DFT results

crystal & space group & theory & theoretical smallest direct gap [eV] & experiment \\
\hline
Be(N3)Cl & C2/m & r2SCAN+rVV10 & 4.44 & - \\
Na2CaZrF8 & I-4 & HSE06 hybrid DFT & 8.44 & - \\
BiCd2O2(AsO4) & Cmc2_1 & HSE06 hybrid DFT & 3.75 & - \\
CuGaSeS & I212121 & HSE06 hybrid DFT & 1.74 & CuGaSeS (I-42d): optical gap = 1.92 eV (absorption) \\
silver aluminum disulfide & P3m1 & HSE06 hybrid DFT & 2.94 & AgAlS2 (chalcopyrite, I-42d): band gap = 3.13 eV \\
potassium beryllium phosphate & Pna2_1 & HSE06 hybrid DFT & 7.32 & - \\
KFeZnAs2 & I-4m2 & HSE06 hybrid DFT & 0.89 & - \\
K3MoO3(PO4) & C2/m & HSE06 hybrid DFT & 4.90 & - \\
KYGeS4 & P2_1 & r2SCAN+rVV10 & 2.87 & band gap = 3.15 eV \\
TlSnF3 & Amm2 & HSE06 hybrid DFT & 3.14 & - \\
beta-bismuth(I) iodide & - & HSE06 hybrid DFT & 1.24 & band gap = 0.09 eV (ARPES) \\
CaZnPCl & P6_3mc & HSE06 hybrid DFT & 3.17 & - \\